Computed values

Compound  Symmetry  measured  Functional  Remark  V/N [A^3/atom]
V$_3$Pt$_5$  Amm2, #38  -  r2SCAN  -  14.4
Hf$_2$Al  I4/mcm, #140  -  PBEsol  -  19.8
RhNiCu2  C2/m  -  PBEsol  -  11.7
MoRu$_2$Ni  Imm2, #44  -  r2SCAN  -  13.3
Co2NiAl4  R3m  -  SevenNet-l3i5 (machine-learned potential)  -  13.2
KPH  P1, #1  -  PET-MAD-S 1.6 (machine-learned potential)  -  25.6
Sc2Ti2Ni7Pd5  I-42m  -  r2SCAN  -  13.4
Ti4Fe2PdPtSb4  I-4  -  MACE-MPA-0 (machine-learned potential)  -  18.0
CsNaCuP  P2$_1$/m, #11  -  HSE06  -  29.0
Pd$_4$AsN$_7$  R3, #146  -  PBEsol  -  11.4
CeCoC2  Cc  -  SevenNet-0 (machine-learned potential)  -  12.7
HfZrWTiTe8  C2  -  r2SCAN+rVV10  -  28.3
ordered Mg$_{0.5}$Zn$_{0.5}$O  P$\bar{6}$m2, #187  -  PBEsol+D3  -  11.1
KN3  R-3m  KN3 (I4/mcm): volume = 16.62 Å³/atom (diffraction)  PBEsol+D3(BJ)  -  19.5
Pb2Si2GeC3  Amm2  -  PET-MAD-S 1.6 (machine-learned potential)  -  17.3
PbGe$_3$Si$_4$C$_4$Sn$_4$  C2, #5  -  r2SCAN  -  18.7
SrGaSi  P-6m2  -  PET-OMAD-S (machine-learned potential)  -  23.1
Ta$_3$TiNb$_{10}$Pd$_2$  Pmmm, #47  -  PET-MAD-S 1.6 (machine-learned potential)  -  17.5
Fe2P2O7  C2/m  Fe2P2O7 (P21/c): volume = 11.11 Å³/atom (298 K, diffraction)  r2SCAN  -  10.9
BaPtAl$_2$  R3m, #160  -  SevenNet-0 (machine-learned potential)  -  25.6
Zn$_2$GaMg  P$\bar{1}$, #2  -  r2SCAN+D3(BJ)  -  16.1
Pt3RhNi2Al6  I4mm  -  SevenNet-0 (machine-learned potential)  -  13.8
SrAl$_2$Te$_4$  P4/nbm, #125  -  HSE06  -  33.4
Rh3Ni2Pt2  Cmcm  -  r2SCAN  doubtful  13.5